Y4InCu3 (Im-3m) was studied in r2SCAN, where its density equals 6.077 g/cm³, its mean distance to the nearest neighbour equals 3.084 Å, its lattice constant a equals 7.122 Å, its mean distance from Cu to its 8 nearest neighbours equals 3.084 Å and its mean distance from In to its 8 nearest neighbours equals 3.084 Å.
B at the C position in AlV2C MAX phase (1/8 substitution) was studied in PET-MAD-S 1.6 (machine-learned potential), where its substitution energy equals 0.94 eV.
As at the Ge position in zinc-blende Si0.5Ge0.5 (with 12.5% arsenic) was studied in PBE (remark: doubtful), where its net spin moment of the cell equals 0.079 μB and its largest spin moment on one atom equals 0.002 μB.
A sheet of TaWS4 (C2/m) (2 layers) was studied in PBE, where its density of states within about 0.2 eV of the Fermi level equals 0.421 states/eV per atom.
Within LDA, a (11-20)-oriented Sn2CuCo surface (No. 164) (6.0 Å slab) is found to have a density of states within about 0.2 eV of the Fermi level of 0.722 states/eV per atom.
Within HSEsol, a neutral vacant S site (site 1 of 4) in Sn3ZrS8 (No. 12) (supercell size: 24 atoms) is found to have a calculated gap between filled and empty levels of 0.084 eV, a net spin moment of the cell of 0.003 μB and a largest spin moment on one atom of 0.000 μB.
A neutral vacant Ge site in ordered RuGe0.25Si0.75 (No. 146) (32-atom cell, chemical potentials of the pure elements) was studied in PET-OMAD-S (machine-learned potential), where its formation energy equals 2.53 eV.
Ta2GaBiSe8 (No. 3) was studied in PET-OMAD-S+D3(BJ) (machine-learned potential), where its volume equals 22.4 Å³/atom.
Within HSE06@PBE, a (0001) thin film of SiO2 (approx. thickness 13 Å, Se instead of the outermost O) is found to have a calculated smallest direct gap of 3.623 eV.
SrCu2Sb2 (P4/nmm) was studied in vdW-DF-cx, where its density of states within about 0.4 eV of the Fermi level equals 0.285 states/eV per atom.
Within SevenNet-l3i5+D3(BJ) (machine-learned potential), CdCsBr3 (No. 194) is found to have a volume of 34.6 Å³/atom. Experiment gives CdCsBr3 (P63mc) a volume of 34.87 Å³/atom (293 K, diffraction).
Within PBEsol, a neutral Ge-on-Si antisite (4-fold site) in Si2CGe (P3m1) (36-atom cell) is found to have a density of states within about 0.4 eV of the Fermi level of 0.233 states/eV per atom.
Within HSE06, a 2D sheet of r-BN (number of layers: 2) is found to have a calculated band gap of 5.71 eV. Measurements on BN (R3m) find an optical gap of 6.15 eV (film, 1 layer, 4 K, deep-UV reflectance contrast).
GaCuPCl (No. 24) was studied in MACE-MPA-0+D3(BJ) (machine-learned potential), where its formation energy equals -0.36 eV/atom.
a (11-20)-oriented GeSiCSn surface (No. 160) (7.4 Å slab) was studied in optB86b-vdW, where its electron affinity equals 4.51 eV.
ordered Ta0.4Nb0.6N (No. 5) was studied in PBE, where its bulk modulus equals 323 GPa.
Within PBE, ferroelectric LiNbO3 (R3c) is found to have a volume of 10.9 Å³/atom. Measurements on it find a volume of 10.62 Å³/atom (293 K, diffraction).
A 2D sheet of GeSe2 (No. 164) (1-layer slab) was studied in PBE+D3(BJ), where its density of states within about 0.2 eV of the Fermi level equals 0.297 states/eV per atom.
Within PBEsol, a (010)-oriented emplectite BiCuS2 surface (9.7 Å slab) is found to have a mean distance to the nearest neighbour of 2.316 Å, a distance between the film's outermost nuclei of 7.782 Å and a shortest distance between two atoms of 2.210 Å.
Within r2SCAN, a neutral vacant Sc site (site 1 of 3) in AlSc2N3 (No. 164) (48-atom cell, chemical potentials of the pure elements) (remark: doubtful: it includes the strain energy of another functional's geometry) is found to have a formation energy of 9.92 eV.
A neutral vacant K site in K2GeF6 (No. 147) (supercell size: 27 atoms) was studied in r2SCAN, where its net spin moment of the cell equals 1 μB and its largest spin moment on one atom equals 0.077 μB.
A (001) film of MoFe2B4 (about 12 Å thick, with Co for the outermost Fe) was studied in PBEsol, where its magnetic moment equals 0.04 μB/atom.
Within PBEsol, Sn at the Si position (site 1 of 4) in TaTiSi4 (No. 5) (1/20 substitution) is found to have a lattice constant a of 3.547 Å, a lattice constant b of 13.71 Å, a lattice constant c of 3.603 Å, a mean distance from the doped site to its 6 nearest neighbours of 2.656 Å and a change in volume per atom of 2.359 %.
a (11-20)-oriented MoTaC2 surface (No. 187) (7.3 Å slab) was studied in SevenNet-l3i5 (machine-learned potential), where its surface energy equals 2.93 J/m2.
ordered Sn0.25Ge0.25Si0.5O2 (No. 1) was studied in PBE (remark: doubtful: the cell and its end members may not have kept one structure), where its energy of mixing from GeSiO4 and SnSiO4 in the P21 structure equals 10.35 meV/atom.
Within PBE+D3(BJ), a (11-20)-oriented ordered Sn0.25Ge0.75 surface (No. 160) (8.3 Å layer with hydrogen surface passivation) is found to have an electron affinity of 3.51 eV.
a (001)-oriented diamond cubic Si surface (8.2 Å layer with hydrogen surface passivation) was studied in PBEsol, where its ionization potential equals 5.13 eV.
Within r2SCAN, a (11-20)-oriented Li2Si surface (No. 166) (6.5 Å slab) is found to have a density of states within about 0.2 eV of the Fermi level of 0.240 states/eV per atom.
Within PBE+rVV10L, a (110)-oriented bcc Mo surface (8.9 Å slab) (remark: doubtful: it includes the strain energy of another functional's geometry) is found to have a surface energy of 3.22 J/m2. In the lab, Mo (Im-3m) shows a mean surface energy of 1.96 J/m² (solid at melting point).
Bi at the Cd position in Al2CdS4 (No. 141) (1/4 substitution) was studied in LDA, where its lattice constant a equals 7.237 Å, its lattice constant c equals 10.31 Å, its mean distance from the doped site to its 4 nearest neighbours equals 2.616 Å and its change in volume per atom equals 3.069 %.
Within LDA, Cd3Ag2Hg10Te15 (C2) (middle pair) (remark: doubtful: it includes the strain energy of another functional's geometry) is found to have an interaction energy of the pair (negative for attraction) of 0.131 eV.
A neutral N-on-C antisite defect in Ti2CN (No. 166) (28-atom supercell under +1.5% (0001) biaxial strain ({111} of the parent cubic lattice)) was studied in LDA, where its density of states within about 0.4 eV of the Fermi level equals 0.326 states/eV per atom.